Calculations on C24H16N2 (No. 2) with r²SCAN+rVV10 yield a calculated minimum direct band gap of 1.69 eV.

In experiments on EuKSiS4 (P21), the band gap is 1.72 eV. With HSE, we obtain for EuKSiS4 (No. 4) a calculated minimum direct band gap of 1.03 eV.

Calculations on K3Pb2Cl8 (P-1) with HSE yield a calculated minimum direct band gap of 0.95 eV and a calculated SOC-corrected band gap of 0.85 eV.

Calculations on RhSc2K3O6 (No. 12) with HSE yield a calculated minimum direct band gap of 4.02 eV and a calculated SOC-corrected band gap of 3.92 eV.

With HSE, we obtain for RbCu(SO4)2 (P-1) a calculated minimum direct band gap of 2.20 eV and a calculated SOC-corrected band gap of 2.16 eV.

With HSE, we obtain for Cs5Br4Cl (I4/mmm) a calculated minimum direct band gap of 5.59 eV, a calculated SOC-corrected band gap of 5.39 eV and a calculated minimum direct band gap with spin-orbit coupling of 5.39 eV.

With GW (G0W0@r²SCAN), we obtain for NbLi5O5 (No. 12) a calculated minimum direct band gap of 5.67 eV, a quasiparticle weight at the valence band maximum of 0.76, a Z(CBM) of 0.79, a calculated SOC-corrected band gap of 5.43 eV and a calculated minimum direct band gap with spin-orbit coupling of 5.65 eV.

Calculations on NpLaK2O6 (No. 225) with HSE yield a calculated minimum direct band gap of 3.16 eV, a calculated SOC-corrected band gap of 2.68 eV and a calculated minimum direct band gap with spin-orbit coupling of 2.72 eV.

Calculations on OsAgLi2Cl8 (No. 2) with r²SCAN+rVV10 yield a calculated minimum direct band gap of 0.31 eV and a calculated SOC-corrected band gap of 0.21 eV.

With HSE, we obtain for ZrMn2F8 (No. 82) a calculated minimum direct band gap of 5.87 eV.

With HSE, we obtain for AlFeLi2O4 (No. 7) a calculated minimum direct band gap of 4.79 eV.

With HSE, we obtain for C18H16ClN2OP (No. 2) a calculated minimum direct band gap of 3.71 eV and a calculated SOC-corrected band gap of 3.71 eV.

Calculations on NpBr3 (No. 176) with HSE yield a calculated minimum direct band gap of 3.71 eV.

With HSE, we obtain for PuLiSe2 (No. 166) a calculated minimum direct band gap of 2.20 eV.

Calculations on CaCs3Ge2Br9 (No. 164) with HSE yield a calculated minimum direct band gap of 2.80 eV and a calculated SOC-corrected band gap of 2.76 eV.

Calculations on SrRa3Te4 (No. 65) with r²SCAN+rVV10 yield a calculated minimum direct band gap of 2.11 eV and a calculated SOC-corrected band gap of 1.80 eV.